WMoS4 (No. 38) by GW (G₀W₀@r2SCAN) => theoretical E_gap 1.5 eV; vs lab value: WMoS4 (alloy, P63/mmc): band gap = 1.4 eV (photoluminescence at ambient conditions)
BaSr2Sn3O9 (No. 5) by HSE => theoretical E_gap 3.2 eV
Tl2O3 (R-3c) by HSE => theoretical E_gap 0.0 eV; vs lab value: Tl2O3 (Ia-3): band gap = 1.4 eV
KLaSnSe4 (No. 4) by r2SCAN+rVV10 => theoretical E_gap 2.1 eV
yavapaiite-type BaGe(PO4)2 by r²SCAN => theoretical E_gap 5.3 eV
Hf2Rh2BiSb (Pm) by HSE => theoretical E_gap 1.4 eV
C9H13NO6S (No. 4) by HSE => theoretical E_gap 5.3 eV
Y3IrO6 (No. 148) by GW (G₀W₀@r2SCAN) => theoretical E_gap 4.0 eV
C10H8Cl2Cu2N2 (No. 14) by HSE => theoretical E_gap 1.9 eV
YPtGe (No. 187) by r²SCAN => theoretical E_gap 0.0 eV
Li2SiTe3 (Cmc21) by HSE => theoretical E_gap 2.0 eV
Li3Mn2Br8 (No. 12) by HSE => theoretical E_gap 0.0 eV